Calculated properties

crystal  space group  system  functional  result  experiment
SnAg5P2Se8  P1, triclinic  two widely spaced dopants  DFT-LDA  calculated widest gap near the Fermi level 0.512 eV; calculated gap between filled and empty levels 0.512 eV  -
SnGeSi4  I-4m2  neutral Ge-on-Sn antisite, 30-atom cell  r2SCAN meta-GGA  calculated widest gap near the Fermi level 0.558 eV; calculated gap between filled and empty levels 0.558 eV  -
MnLiNaS2  P1, triclinic  -  HSE06 hybrid DFT  calculated widest gap near the Fermi level 3.529 eV; calculated gap between filled and empty levels 3.529 eV; largest spin moment on one atom 4.219 μB  -
2H β-CuCNS  -  -  GAM  calculated widest gap near the Fermi level 2.228 eV; calculated gap between filled and empty levels 2.228 eV  band gap = 3.6 eV